DFT results

Q: What does DFT-r2SCAN give for orthorhombic SnMoO5 in #38 (remark: doubtful)?
A: The density of states within about 0.2 eV of the Fermi level is 0.101 states/eV per atom.

Q: What does DFT-PBE give for hexagonal VNbC2 in #187 (at 10 gigapascals)?
A: The density of states within about 0.2 eV of the Fermi level is 0.763 states/eV per atom, the mean Fermi velocity is 2.962 10⁵ m/s, the spin polarisation near the Fermi level is 2.84 % and the largest spin moment on one atom is 0.464 μB.

Q: What does DFT-PBEsol give for tetragonal Th2Al in #140?
A: The density of states within about 0.2 eV of the Fermi level is 0.991 states/eV per atom, the shear modulus (Hill average) is 28.84 GPa, the Young's modulus (Hill average) is 76.43 GPa, the elastic constant C11 is 103.2 GPa, the elastic constant C12 is 52.52 GPa and the elastic constant C13 is 64.78 GPa.

Task: estimate the DFT-PBE result for B2 NbRu in Pm-3m.
Answer: density of states within about 0.2 eV of the Fermi level 1.548 states/eV per atom and mean Fermi velocity 3.414 10⁵ m/s

Q: What does DFT-r2SCAN give for trigonal In2AlP2Bi in #156?
A: The density of states within about 0.2 eV of the Fermi level is 0.178 states/eV per atom.

Task: estimate the optB88-vdW result for hexagonal NbPI in #187 (at 2 gigapascals).
Answer: density of states within about 0.2 eV of the Fermi level 0.608 states/eV per atom

Q: What does DFT-r2SCAN give for trigonal MnSiSb2 in #156 ((0001) in-plane biaxial strain of +3%)?
A: The density of states within about 0.2 eV of the Fermi level is 0.355 states/eV per atom, the mean Fermi velocity is 5.380 10⁵ m/s, the spin polarisation near the Fermi level is -23.25 % and the largest spin moment on one atom is 3.915 μB.

Q: What does AM05 give for monoclinic Si2CGe in #8 ((010) in-plane biaxial strain of -1.2%)?
A: The density of states within about 0.2 eV of the Fermi level is 0.121 states/eV per atom.

Q: What does DFT-PBE give for a sheet of SbVSe4 (on the lattice of SbNbSe4) (remark: doubtful)?
A: The density of states within about 0.2 eV of the Fermi level is 0.684 states/eV per atom and the largest spin moment on one atom is 0.982 μB.

Task: estimate the DFT-PBE result for monoclinic PtNi3Ge2Si2 in #6 (+2% axial strain in the [001] direction).
Answer: density of states within about 0.2 eV of the Fermi level 0.325 states/eV per atom

Task: estimate the DFT-r2SCAN result for orthorhombic BaVO2S in #25 (+2.25% strain along the [010] axis, no transverse cell relaxation).
Answer: density of states within about 0.2 eV of the Fermi level 0.283 states/eV per atom, spin polarisation near the Fermi level 99.59 % and largest spin moment on one atom 1.011 μB

Q: What does DFT-r2SCAN give for trigonal PtPd2NiSi2 in #156?
A: The density of states within about 0.2 eV of the Fermi level is 0.334 states/eV per atom.

Task: estimate the DFT-r2SCAN result for cubic perovskite BaMoO3 in #221 (at 15 gigapascals).
Answer: density of states within about 0.2 eV of the Fermi level 0.342 states/eV per atom

Q: What does DFT (LDA) give for tetragonal SiSn in #119?
A: The density of states within about 0.2 eV of the Fermi level is 0.396 states/eV per atom and the mean Fermi velocity is 12.74 10⁵ m/s.

Task: estimate the WC result for rhombohedral NiFe in #166.
Answer: density of states within about 0.2 eV of the Fermi level 0.917 states/eV per atom, mean Fermi velocity 3.424 10⁵ m/s, spin polarisation near the Fermi level -57.17 % and largest spin moment on one atom 2.539 μB
Experiment gives NiFe (alloy, Fm-3m) an ordered moment of 2.6 μB (for Fe, neutron diffuse scattering).

Q: What does DFT-PBEsol give for trigonal ScTiAl2O6 in #164?
A: The density of states within about 0.2 eV of the Fermi level is 0.184 states/eV per atom, the spin polarisation near the Fermi level is 99.67 % and the largest spin moment on one atom is 0.849 μB.